Simulation summary

Crystal & Symmetry & Method & Remark & Magnetization M [μB/atom] & observed \\
\hline
LaSbTe$_3$ & Pm & r²SCAN+rVV10 & - & 0.00 & - \\
SnZrSiO$_6$ & P$\bar{3}$1c & r²SCAN+rVV10 & - & 0.00 & - \\
Sr$_2$ZnO$_6$Se & P1 & r²SCAN & - & 0.00 & - \\
Fe$_3$V$_6$B & Cmcm & r²SCAN & - & 0.00 & - \\
Ni$_3$Nb$_2$P$_4$ & R$\bar{3}$m & r²SCAN+rVV10 & - & 0.00 & - \\
Ni$_2$LaCa$_3$Li$_2$N$_4$ & P$\bar{4}$ & r²SCAN & - & 0.08 & - \\
FePb2Sb & P4/nmm & r²SCAN+rVV10 & the magnetic order is undecided & 0.70 & - \\
6H-TiBaHO$_2$ & - & r²SCAN & - & 0.00 & - \\
Ti$_2$NiTe$_5$ & P6$_3$/mmc & r²SCAN+rVV10 & the magnetic order is undecided & 0.00 & - \\
Fe$_2$MgO$_4$ & R$\bar{3}$m & r²SCAN & - & 0.00 & Fe2MgO4 (alloy, Fd-3m): saturation moment per atom 0.1765 μB (91% dense, 10 K, M-H loops to 90 kOe) \\
GeS$_3$ & I2$_1$2$_1$2$_1$ & r²SCAN+rVV10 & - & 0.00 & - \\
Ga$_3$Ni$_4$Mn$_3$La$_2$ & P6/mmm & r²SCAN & - & 0.00 & - \\
CdCo$_2$NbP$_3$ & Amm2 & r²SCAN+rVV10 & - & 0.00 & - \\
Nb$_7$Ge$_3$ & P6$_3$mc & r²SCAN & - & 0.00 & - \\
Th3IrH4O4 & Amm2 & r²SCAN+rVV10 & - & 0.00 & - \\
La2MnIrN4 & I4_1/acd & r²SCAN & - & 0.00 & - \\
PtNiS$_2$ & P4/mbm & r²SCAN+rVV10 & - & 0.00 & - \\
ZrY$_4$Si & Cmcm & r²SCAN & the magnetic order is undecided & 0.19 & - \\
Cs5Ge2TeS6 & P-1 & r²SCAN & - & 0.00 & - \\
Fe$_4$LiN$_4$ & I4/m & r²SCAN & - & 0.00 & - \\
Sc$_2$Si$_2$N$_4$Se & R$\bar{3}$m & r²SCAN+rVV10 & - & 0.00 & - \\
NiFeAl2S5 & Cm & r²SCAN+rVV10 & the magnetic order is undecided & 0.11 & - \\
Ca$_4$GeSi$_4$O$_{14}$·5H$_2$O & P1 & r²SCAN+rVV10 & - & 0.00 & - \\
CuMn$_3$KAs$_3$ & P4/nmm & r²SCAN & - & 0.00 & - \\